Calculated properties

1. zinc-blende GaN in F-43m, #216, P(N), 1 in 27: r²SCAN+rVV10 substitution energy E_sub 2.6 eV
2. rhombohedral Sb in R-3m, (0001) surface, 14.7 Å film: DFT-LDA (remark: doubtful: the k-mesh, or the interpolation on it, may be too coarse) WF 4.4 eV [expt.: Sb (R-3m): work function = 4.7 eV]
3. hcp Cu in P63/mmc, (0001) surface, 4.1 Å film: MACE-MPA-0 (machine-learned potential) surface energy per unit area 1.2 J/m² [expt.: Cu (Fm-3m): mean surface energy = 1.6 J/m² (solid just below melting point, approximate)]
4. SSb2SeTe in R3m, #160: r²SCAN+D3(BJ) cell length a 4.065 angstrom, c 29.05 angstrom, mass density 5.778 g/cm3, mean nearest-neighbour (NN) spacing 2.821 angstrom, mean interlayer distance 9.684 angstrom
5. GeSiW in I4mm, #107, Sb(Ge), 1 in 9: DFT (PBEsol) substitution energy E_sub 1.6 eV
6. ordered Ba0.5Sr0.5TeO3 in Pm, #6: DFT-LDA calculated energy band gap 2.1 eV
7. LaMnSi in P4/nmm, #129, (100) slab, 8.0 Å film: DFT (PBEsol) mean nearest-neighbour (NN) spacing 2.481 angstrom, film thickness t from the outermost nuclear positions 6.052 angstrom, closest atom–atom distance 2.302 angstrom
8. Sb2Te3 in Pnma, #62: PBE+D3(BJ) cell length a 12.50 angstrom, lattice constant b 4.219 angstrom, c 12.01 angstrom, mass density 6.565 g/cm3, mean nearest-neighbour (NN) spacing 2.912 angstrom, mean interlayer distance 6.252 angstrom [expt.: Sb2Te3 (R-3m): density = 6.5 g/cm³ (300 K)]
9. TaRu3 in Pm-3m, (111) surface, 6.7 Å film: DFT (PBEsol) surface energy per unit area 2.7 J/m²
10. baddeleyite O2Ti, (100) slab, 4.7 Å film: rev-vdW-DF2 calculated minimum direct band gap 2.538 eV [expt.: bulk O2Ti (anatase, I41/amd): smallest direct gap = 3.98 eV (experiment quoted from earlier work)]
11. Ba2NbO6Ti in P4/mmm, #123, Cl(O) (next to 1 Nb and 1 Ti), 8.33% Cl: optB88-vdW mean density of states in a window of roughly ±0.4 eV centred on EF 0.273 states/eV per atom
12. delta-WN in P-6m2, (11-20) surface, 8.5 Å film: DFT (PBEsol) WF 4.6 eV [expt.: WN (phase not stated): work function = 5 eV (capacitor top electrode material)]
13. CaGaGeH in P3m1, (11-20) surface, 6.2 Å film: r2SCAN meta-GGA VBM depth below vacuum 4.2 eV
14. AlAs, film with its surfaces parallel to the (10-10) planes, about 14 Å thick, with Sb for the outermost As: LAK calculated energy band gap 1.1 eV
15. ordered Zr0.5Ti0.5Si in P21/m, #11, (010) slab, 5.5 Å film: BLYP calculated energy band gap 0.0 eV
16. Mn2V2O7 in C2/m: DFT (PBEsol) (remark: doubtful: this method may have relaxed the cell to another structure than the given one) cell length a 6.243 angstrom, lattice constant b 8.628 angstrom, c 5.008 angstrom, mass density 4.066 g/cm3, mean nearest-neighbour (NN) spacing 1.795 angstrom, cell angle beta (conventional cell) 101.4 deg [expt.: a = 6.713, b = 8.725, c = 4.969 Å (beta, monoclinic, diffraction, on the paper's own axes), density = 3.8 g/cm³ (thortveitite type, X-ray)]
17. NiPtSi2 in Pmc21, #26, (010) slab, 5.8 Å film: DFT (PBEsol) surface energy per unit area 2.3 J/m²
18. ordered Na0.5Li0.5Ba2.5Ca0.5N in Amm2, #38: r2SCAN meta-GGA (remark: doubtful: it includes the strain energy of another functional's geometry) mixing enthalpy with respect to P-6m2 NaLiBa6N2 and P-6m2 NaLiCa6N2 10.97 meV/atom
19. Sc3Al2N5 in Immm, (010) surface, 8.9 Å film: DFT (PBE) CBM depth below vacuum 3.2 eV
20. CeOPRu in P4/nmm, #129, N(O), 25% N: DFT (PBEsol) cell length a 3.976 angstrom, c 7.859 angstrom, average nearest-neighbor distance at the 4-coordinate dopant site 2.277 angstrom, relative variation of the volume per atom 0.202 %
21. ordered PtGe0.5Si0.5 in Pm, #6: optB88-vdW mean density of states in a window of roughly ±0.4 eV centred on EF 0.271 states/eV per atom
22. F4Sn in I4/mmm, #139: r²SCAN+D3(BJ) cell length a 4.072 angstrom, c 7.702 angstrom, mass density 5.062 g/cm3, mean nearest-neighbour (NN) spacing 1.954 angstrom, mean interlayer distance 3.851 angstrom [expt.: a = 4.05, c = 7.93 Å (diffraction), density = 4.78 g/cm³ (tetragonal, 298 K)]
23. Ge5Si6Sn in P3m1, #156, Mn(Si) (site 4 of 6), 1 in 18: r²SCAN+rVV10 M_tot per cell 3 μ_B, maximum local spin moment 3.441 μ_B
24. ordered MoS1.75Se0.25 in Pm, #6, Bi(Mo) (site 3 of 4), 1 in 8: DFT (PBEsol) (remark: doubtful) M_tot per cell 0.189 μ_B, maximum local spin moment 0.057 μ_B
25. Hf2MgO5 in Cmcm, #63, (001) slab, 10.4 Å film: DFT (PBEsol) VBM depth below vacuum 5.4 eV
26. wurtzite InSb in P63mc, #186, (11-20) slab, 9.4 Å film: MS2 calculated energy band gap 1.1 eV [expt.: bulk InSb (cubic, F-43m): band gap = 0.18 eV (300 K)]
27. α-cristobalite O2Si, (001) slab, 8.8 Å film: HSE06@PBE calculated minimum direct band gap 5.439 eV [expt.: bulk O2Si (P42/mnm): optical gap = 8.75 eV (single crystal, 290 K, optical absorption threshold)]
28. HfTeS2 in P21/m: r²SCAN+D3(BJ) cell length a 5.072 angstrom, lattice constant b 3.728 angstrom, c 9.804 angstrom
29. GeSi3Sn2 in Imm2, #44, (100) slab, 6.1 Å film, hydrogen-capped: r2SCAN meta-GGA CBM depth below vacuum 3.6 eV
30. WSTe in Pm, sheet, 1 layer: PBE+D3(BJ) formation energy per atom -0.3 eV/atom
31. ordered PtSe1.5Te0.5 in P3m1, #156, two-dimensional structure, 1 layer: PBE+D3(BJ) mean nearest-neighbour (NN) spacing 2.563 angstrom, height difference Δz between the highest and lowest atoms 7.711 angstrom, cell length a 3.817 angstrom
32. rucklidgeite (PbBi2Te4) in R-3m, sheet, 2 layers: rVV10 effective mass of electrons 0.09 m0